Calculated properties

LDA gives zinc-blende gallium monophosphide an atomic volume of 20 Å^3/atom. In the lab, it shows a volume of 20.24 Å³/atom (diffraction). PBEsol gives half-Heusler CoTiAs [F-43m] a formation energy per atom of -0.9 eV per atom.